DFT results

| Crystal | Space group | Case | Method | Remark | Result | lab value |
|---|---|---|---|---|---|---|
| CdHgSTe | P3m1 | -0.5% uniaxial strain along [0001] | PBEsol+D3 | - | average volume per atom 28.8 Å3/atom | - |
| α-lithium ferrophosphate | - | -3% biaxial strain in the (001) plane | PBEsol | not the ground state | average volume per atom 9.8 Å3/atom | unstrained LiFePO4 (Pnma): volume 10.39 Å³/atom (293 K, diffraction) |
| Ba2FeTaO6 | P4/mmm | -3% uniaxial strain along [110] | r2SCAN | not the ground state | net magnetization 0.47 Bohr magnetons per atom | - |
| monoclinic B6P5N | Cm, monoclinic | - | r2SCAN | - | minimum first-shell distance around B 1.646 Å; distance from boron to the furthest atom in its first coordination sphere 1.919 Å | - |
| monoclinic Pd2GeSi | P21/m, monoclinic | - | PET-OMat-S (machine-learned potential) | without LO-TO splitting | ω_max(Γ) 333 cm⁻¹ | - |
| tetragonal Ga3As2Bi | I-4m2, tetragonal | - | LDA | - | E_f -0.15 eV/atom | - |
| orthorhombic CrZr2Hf | Pmmm, orthorhombic | -3% biaxial strain in the (010) plane | PBEsol | - | a 3.199 Å; unit cell dimension b 4.944 Å; length of lattice vector c 4.731 Å; ρ_calc 9.163 g/cm³; mean nearest-neighbour distance 2.856 Å; minimum first-shell distance around Cr 2.856 Å | - |
| orthorhombic Zr3HfO8 | Amm2, orthorhombic | - | PBEsol | doubtful | hole conductivity effective mass (directional harmonic mean) 1.507 m₀ | - |
| rhombohedral LuYSe2F2 | R-3m, rhombohedral | +1.6% biaxial strain in the (0001) plane, other dimensions held | r2SCAN+D3(BJ) | - | calculated bandgap energy 2.30 eV | - |
| orthorhombic TiZr2HfN4 | Pmm2, orthorhombic | - | PBE | - | average DOS within approximately ±0.2 eV of the Fermi level 0.295 states/eV per atom | - |
| rhombohedral Al2BiLaO6 | R32, rhombohedral | -4.5% biaxial strain in the (0001) plane | r2SCAN | - | calculated bandgap energy 3.20 eV | - |
| rhombohedral ZrTi2PbO6 | R32, rhombohedral | - | r2SCAN | - | average DOS within approximately ±0.2 eV of the Fermi level 0.338 states/eV per atom; spin polarisation near the Fermi level 97.62 %; maximum spin magnetic moment on a single atom 0.801 μB | - |
| orthorhombic NbZr2N3 | Immm, orthorhombic | - | vdW-DF-cx | - | average DOS within approximately ±0.2 eV of the Fermi level 0.357 states/eV per atom | - |
| 1T-platinum(IV) selenide | - | - | PW91 | doubtful | mean Fermi speed 4.720 10⁵ m/s | - |
| trigonal MoWTe4 | P-3m1, trigonal | - | rev-vdW-DF2 | - | calculated bandgap energy 0.72 eV | - |
| CuFeOS | P3m1 | - | CHGNet 0.3.0 (machine-learned potential) | not the ground state | average volume per atom 15.2 Å3/atom | CuFeOS (P4/nmm): volume 15.78 Å³/atom (296 K, diffraction) |
| tetragonal AlCoRuTa | P4mm, tetragonal | - | r2SCAN | - | average DOS within approximately ±0.2 eV of the Fermi level 0.498 states/eV per atom; mean Fermi speed 3.438 10⁵ m/s | - |
| monoclinic SnSi2Ge3 | Cm, monoclinic | Imm2 order | PET-OMat-S (machine-learned potential) | - | average volume per atom 24.3 Å3/atom | - |
| monoclinic Ge3C | P2/m, monoclinic | +2.4% biaxial strain in the (001) plane | r2SCAN | - | a 6.154 Å; unit cell dimension b 3.703 Å; length of lattice vector c 6.365 Å; ρ_calc 5.264 g/cm³; mean nearest-neighbour distance 2.038 Å; minimum first-shell distance around C 1.503 Å | - |
| tetragonal PtMn3As | P-4m2, tetragonal | - | PBEsol | - | E_f 0.30 eV/atom | - |
| orthorhombic MoW3Se8 | Imm2, orthorhombic | +0.8% biaxial strain in the (010) plane | PBE+D3(BJ) | - | strain energy per atom 1.695 meV atom⁻¹; average in-plane normal stress (+ tensile, − compressive) 1.783 GPa | - |
| YNbO4 | P21/c | - | r2SCAN | - | average distance from the Y site to its 6 nearest neighbors 2.264 Å | - |
| monoclinic MoWS2Se2 | Cm, monoclinic | +3.6% uniaxial strain along [001] | PBE+D3(BJ) | - | a 12.47 Å; unit cell dimension b 3.195 Å; length of lattice vector c 11.54 Å; ρ_calc 7.354 g/cm³; mean nearest-neighbour distance 2.450 Å; minimum first-shell distance around W 2.408 Å | - |
| MnCoPdNi | Pmmm | - | PBEsol | - | net magnetization 1.38 Bohr magnetons per atom | - |